Computed values

When monoclinic silver(I) carbonate (biaxial ε∥ = +1.5%, (100) plane) is calculated with PET-OMAD-S+D3(BJ) (machine-learned potential) (remark: without LO-TO splitting), the highest zone-center phonon frequency is 1482 cm-1. We ran hybrid DFT (HSE06) on TiZrO4 (space group Cmmm) and found that its calculated smallest direct gap is 3.856 eV. In the lab, TiZrO4 (alloy, Pbcn) shows a band gap of 3.65 eV (diffuse reflectance at room temperature). We ran MACE-MPA-0 (machine-learned potential) on CaMnBi2 (space group P4/nmm) and found that its formation energy is -0.27 eV/atom. We ran vdW-DF-C09 on tetradymite-type Sb2SeTe2 (space group R-3m) (+1.6% biaxial strain in the (0001) plane) and found that its energy relative to the unstrained cell is 3.616 meV/atom and its mean in-plane stress, positive in tension is 1.097 GPa. When CdPbSeTe (space group R3m) is calculated with DFT (r2SCAN) (remark: doubtful: it includes the strain energy of another functional's geometry), the formation energy is -0.54 eV/atom. We ran DFT (r2SCAN) on HfZr (space group P-6m2) (+2% biaxial strain in the (0001) plane) and found that its density of states within about 0.2 eV of the Fermi level is 0.743 states/eV per atom and its mean Fermi velocity is 3.827 10⁵ m/s. We ran DFT (PBEsol) on TaRuC2 (space group P4/mmm) and found that its net magnetic moment is 0.09 μB/atom. We ran DFT (PBEsol) on YInN2 (space group P21/m) and found that its mean electron effective mass is 0.13 m_e.